Calculated properties

Task: estimate the DD-PBE0 result for AuK₂H [R3̄m, #166].
Answer: computed smallest direct gap 3.591 eV

Task: estimate the HSE06 hybrid DFT result for Li3Ti3Ir3SnSi2 [Imm2] (+2.25% biaxial strain in the (100) plane, other dimensions held).
Answer: computed smallest direct gap 1.825 eV, energy relative to the unstrained cell 17.69 meV/atom and mean in-plane stress, positive in tension 8.614 GPa

Q: What does DD-r2SCANH give for GeSnO₄ [Cc, #9]?
A: The computed smallest direct gap is 6.751 eV.

Q: What does M05-2X give for ScGaN2 [R-3m] (at 7.5 GPa)?
A: The computed smallest direct gap is 7.401 eV.

Task: estimate the HSE06 hybrid DFT result for SnGe3Se4 [P3m1].
Answer: computed smallest direct gap 1.277 eV

Task: estimate the GW (G0W0@PBE) result for cubic BN.
Answer: computed smallest direct gap 10.93 eV
Measurements on BN (hexagonal (layered), P63/mmc) find a smallest direct gap of 6.42 eV (film, 300 K, photocurrent excitation spectroscopy).

Q: What does r2SCAN+rVV10 give for CaGeBr₄ [C2/m, #12] (using the CaGeCl₄ cell parameters)?
A: The computed smallest direct gap is 2.797 eV.

Q: What does SG4 give for AuRb₃I₂ [Immm, #71]?
A: The computed smallest direct gap is 3.485 eV.